| Compound | Space group | System | Functional | Remark | Result | measured |
|---|---|---|---|---|---|---|
| Sn4HgSeTe4 | I4mm, #107 | - | SevenNet-l3i5 (machine-learned potential) | - | cell volume per atom 31 Å^3/atom | - |
| MnS2 (manganese disulphide) | P42/mnm, #136 | - | r2SCAN | doubtful: it includes the strain energy of another functional's geometry | formation energy from the elements -0.5 eV/atom | MnS2 (Pa-3): formation enthalpy = -224 kJ/mol (298 K) |
| Pd8Ag | I4/mmm | +1.2% biaxial strain in the (001) plane | r2SCAN | - | unit-cell parameter a 8.437 Å; cell length c 3.868 Å; ρ_calc 11.57 g cm⁻³; mean nearest-neighbour distance 2.766 Å; minimum distance from Pd to its nearest neighbors 2.760 Å; longest Pd–neighbour distance in the first coordination sphere 2.826 Å | - |
| ScCoC | P42/mmc | spins alternating (110) planes | WC | doubtful: it includes the strain energy of another functional's geometry | ΔE vs. the FM-initialized calculation 4.91 meV per Co atom | - |
| UMn2Sn2 | I4/mmm | - | PBEsol | not the ground state | min. optical phonon freq. at Γ (imag. as negative) 85.49 cm-1 | - |
| Y3Ni2MnAl3 | P-62m, #189 | - | PBEsol | - | cell volume per atom 18 Å^3/atom | - |
| Ruddlesden-Popper Ba2ZrO4 | I4/mmm, #139 | uniaxial strain ε = +2% along [001] | HSE06 | - | cell volume per atom 17 Å^3/atom | unstrained Ba2ZrO4 (I4/mmm): volume = 17.16 Å³/atom (diffraction) |
| ZnVO3 | C2/c, #15 | ferromagnetic configuration | r2SCAN | - | density of states N(E) averaged over approximately EF ± 0.4 eV 0.280 states/eV per atom; DOS spin polarization near EF 99.77 %; max. atomic spin moment ms 1.401 Bohr magnetons | - |
| PbSb2S4 | R-3m, #166 | - | rev-vdW-DF2 | - | electron effective mass 0.21 m0 | - |
| Ba4SnBr10 | I4/m | - | M06-SX | - | calculated bandgap 4.7 eV | - |
| In2GaSbAs4 | I-42m | - | PBEsol | - | density of states N(E) averaged over approximately EF ± 0.2 eV 0.269 states/eV per atom | - |
| Y3Sc3B2N8 | R3m, #160 | - | r2SCAN | - | calculated Eg^dir 1.183 eV | - |
| TiSe5 | Cmcm, #63 | under 1 GPa pressure | HSE06+D3(BJ) | - | calculated bandgap 0.0 eV | - |
| Tl4CsH5 | R-3m, #166 | - | PBEsol | - | formation energy from the elements 0.3 eV/atom | - |
| Li3CdSc8Ni4 | I4/mmm | - | PBEsol | - | formation energy from the elements -0.3 eV/atom | - |
| BaPtSi3 | I4mm | -3% biaxial strain in the (001) plane | WC | - | density of states N(E) averaged over approximately EF ± 0.2 eV 0.294 states/eV per atom; strain energy 21.41 meV/atom; average in-plane stress (tensile positive) -6.185 GPa | - |
| HfTiMoCo | P4mm | - | PET-OMat-S (machine-learned potential) | - | formation energy from the elements -0.2 eV/atom | - |
| FeGaAl | I4mm, #107 | under 4 GPa pressure | PBE0 | - | cell volume per atom 12 Å^3/atom | - |
| NbMo | Cmmm, #65 | - | PBEsol+SOC | doubtful: it includes the strain energy of another functional's geometry | total energy with respect to the Imm2 structure 15.60 meV/atom | - |
| SnSb2Se2Te2 | I-4m2, #119 | - | PBEsol | doubtful | density of states N(E) averaged over approximately EF ± 0.2 eV 0.325 states/eV per atom | - |
| BaBF5 | Pmn21 | - | SevenNet-0 (machine-learned potential) | - | GH 18.06 GPa; E_VRH 47.54 GPa; VRH Poisson's ratio 0.316; polycrystalline longitudinal sound velocity 4.088 km/s; polycrystalline transverse sound velocity 2.120 km/s; θD from the mean sound velocity 290.7 K | - |
| AlB2 (aluminium diboride) | P6/mmm, #191 | uniaxial [1-100] strain of +2%, laterally clamped | r2SCAN | - | mean nearest-neighbour distance 1.954 Å; minimum distance from B to its nearest neighbors 1.739 Å; longest B–neighbour distance in the first coordination sphere 1.761 Å | - |
| Ca3Cu2Zn2P4 | P-3m1, #164 | - | r2SCAN | - | cell volume per atom 19 Å^3/atom | volume = 18.71 Å³/atom (diffraction) |
| Xe | P63/mmc | - | r²SCAN+D3(BJ) | - | calculated bandgap 6.9 eV | Xe (fcc, Fm-3m): band gap = 9.3 eV |
| MoPt3 | Pmmm, #47 | - | HSE06 | - | B0 296 GPa | - |
| CrSn2 | P6222, #180 | +1.5% biaxial strain parallel to (0001), zero out-of-plane strain | r2SCAN | doubtful | strain energy 4.260 meV/atom; average in-plane stress (tensile positive) 1.969 GPa | - |
| Ga2AlAs3 | I-4m2 | -1.2% biaxial strain in the (001) plane | MS2 | - | calculated bandgap 1.4 eV | - |
| beta-NiZn | Pm-3m, #221 | - | r2SCAN | - | density of states N(E) averaged over approximately EF ± 0.2 eV 0.571 states/eV per atom; mean carrier speed at the Fermi energy 4.737 10⁵ m/s | - |
| AgCuHgSnSe4 | Ama2, #40 | - | LDA | - | cell volume per atom 25 Å^3/atom | - |
| TaS2H | R3m | - | r2SCAN | - | mh* (harmonic average over directions) 0.838 m0 | - |
| YTaN2O | C2/m | - | PBEsol | - | formation energy from the elements -2.0 eV/atom | - |
| Mn3B7O13Br | F-43c | spins up-up-down | HSE06 | - | max. atomic spin moment ms 4.196 Bohr magnetons; E − E(FM start) -0.339 meV per Mn atom | - |